r2SCAN+rVV10 run on Sr5Al2Sb6 [Pbam] finished: cell volume per atom = 32.6 Å3/atom
r2SCAN+rVV10 run on Hf4NbTe2 [I4/mmm] finished: cell volume per atom = 23.6 Å3/atom
DFT-HSE06 run on Li2BaY2Sc2Te6 [R-3m] finished: cell volume per atom = 27.9 Å3/atom
DFT-r2SCAN run on MoNiP2 [P63/mmc] finished: cell volume per atom = 13.4 Å3/atom
r2SCAN+rVV10 run on CsCl-type LiAu, spin-paired calculation finished: cell volume per atom = 14.5 Å3/atom
DFT-PBEsol run on HfSi2 [Fddd] finished: cell volume per atom = 15.7 Å3/atom [lab value: HfSi2 (Cmcm): volume = 16.23 Å³/atom (diffraction)]
HSE06+D3 run on GeSe2 [Ibam] finished: cell volume per atom = 27.4 Å3/atom
r2SCAN+U run on Cs3NiO3 [Pbca] finished: cell volume per atom = 23.1 Å3/atom
DFT-r2SCAN run on La2MgSiO6 [R-3] finished: cell volume per atom = 11.1 Å3/atom
r2SCAN+rVV10 run on Al4GeSiTe2 [Cm] finished: cell volume per atom = 26.0 Å3/atom
DFT-r2SCAN run on TlGaO2 [I-42d] finished: cell volume per atom = 16.0 Å3/atom
DFT-r2SCAN run on Rb14Cu30Au15 [P4/mmm] finished: cell volume per atom = 22.5 Å3/atom